First-principles data

Within r2SCAN+rVV10, a two-dimensional structure of monoclinic ordered Hf0.5Zr0.5S2 (C2/m) (3-layer stack) is found to have an IP of 6.74 eV. A two-dimensional structure of hexagonal MoSeTe (P63mc) (3-layer stack) was studied in DFT (LDA) (remark: doubtful), where its IP equals 5.52 eV. Measurements on SnO2 (P42/mnm) find an ionisation energy of 7.9 eV (valence band maximum relative to vacuum). the rutile tin dioxide(001) surface (6.4 Å thick layer) was studied in DFT-PBEsol, where its IP equals 6.95 eV. A two-dimensional structure of hexagonal indium monotelluride (P63/mmc) (3-layer stack) was studied in PBE+D3, where its IP equals 4.82 eV. Within DFT-PBE, the rock salt scandium nitride(110) surface (9.6 Å thick layer) is found to have an IP of 3.41 eV. Within DFT-PBEsol, the (11-20) surface of Na3YCl6 (R-3) (14.1 Å film) is found to have an IP of 7.03 eV. Within DFT-r2SCAN, the tetragonal ordered ZnS0.8Te0.2(100) surface (I-4m2) (7.8 Å thick layer) is found to have an IP of 5.27 eV. Within DFT-r2SCAN, the tetragonal B2Te5(100) surface (I4/m) (7.6 Å thick layer) is found to have an IP of 5.10 eV. Within WC, the rhombohedral yttrium orthoaluminate(11-20) surface (R-3c) (5.3 Å thick layer) is found to have an IP of 6.24 eV. A two-dimensional structure of tungsten molybdenum sulfide (W2MoS6) was studied in HSE03, where its IP equals 6.11 eV. The (10-10) face of hexagonal magnesium cadmium zinc telluride (MgCdZnTe3) (P63mc) (11.6 Å thick layer) was studied in revPBE, where its IP equals 5.24 eV. Within DFT-PBEsol, the rhombohedral ordered Sr0.5Ca0.5F2(11-20) surface (R-3m) (4.0 Å thick layer) is found to have an IP of 7.16 eV. The (100) surface of ScSnSe2I (I-4m2) (9.0 Å film) was studied in DFT-HSE06, where its IP equals 6.16 eV. Within PBE+D3(BJ), the (110) surface of tetragonal SiS2 (I-42d) (6.0 Å film) is found to have an IP of 6.75 eV. The (001) face of monoclinic lanthanum cadmium tin oxide (La2CdSnO6) (P21/c) (6.0 Å thick layer) was studied in DFT-PBEsol, where its IP equals 5.54 eV. A sheet of HfSSe (P3m1) (5 layers) was studied in DFT-r2SCAN (remark: doubtful), where its IP equals 5.85 eV. Measurements on the (110) surface of GaP (F-43m) find an ionisation energy of 5.95 eV ((110) face). The (110) surface of zinc-blende GaP (F-43m) (9.6 Å film) was studied in RPBE, where its IP equals 5.32 eV. Within DFT (LDA), a two-dimensional structure of monoclinic ordered InTe0.5Se0.5 (C2/m) (1 layer thick) is found to have an IP of 5.32 eV. the monoclinic ordered Ga0.75Al0.25N(010) surface (C2/m) (6.0 Å thick layer) was studied in r2SCAN+D4, where its IP equals 4.79 eV. Within r2SCAN+rVV10, the (10-10) face of hexagonal indium aluminum oxide (InAlO3) (P63/mmc) (5.6 Å thick layer) is found to have an IP of 6.25 eV. the ferroelectric sodium nitrite(110) surface (12.1 Å thick layer) was studied in revTPSS, where its IP equals 5.75 eV. Experimentally, NaCl (Fm-3m) has an ionisation energy of 9 eV. the rock salt sodium chloride(110) surface (Fm-3m) (6.0 Å thick layer) was studied in DFT-PBE, where its IP equals 6.09 eV. The (11-20) face of trigonal tungsten aluminum nitride (WAlN2) (P3m1) (5.9 Å thick layer) was studied in rSCAN, where its IP equals 3.93 eV. Within DFT-PBE, a (001) film of CaMoO4 (about 8 Å thick, with Se for the outermost O) is found to have an IP of 5.63 eV. Within DFT-PBE, the (11-20) surface of MgS2 (R-3m) (4.0 Å film) is found to have an IP of 5.72 eV. A sheet of Sn2S3Se (Cm) (1 layer) was studied in PBE0@PBE (remark: doubtful), where its IP equals 7.12 eV. Within DFT-PBEsol, a (10-10) surface slab of gallium nitride (around 11 angstroms thick, outermost gallium swapped out for aluminum) is found to have an IP of 5.52 eV. Within PBE0@PBE, the (001) surface of Ge2Si3 (C2/m) (10.6 Å film, hydrogen-capped) is found to have an IP of 5.49 eV. Within PBE+D3(BJ), a two-dimensional structure of rhombohedral BiSbSe3 (R3m) (1 layer thick) (remark: doubtful) is found to have an IP of 5.66 eV. the orthorhombic ordered Mg0.8Zn0.2O(010) surface (Immm) (8.4 Å thick layer) was studied in PBE+D4+U, where its IP equals 5.12 eV. the 4H-silicon carbide(10-10) surface (H-passivated thin film, t = 10.7 Å) was studied in DFT (LDA), where its IP equals 5.16 eV. A sheet of LaOBiS2 (P4/nmm) (1 layer) was studied in PBE+D3(BJ), where its IP equals 5.15 eV.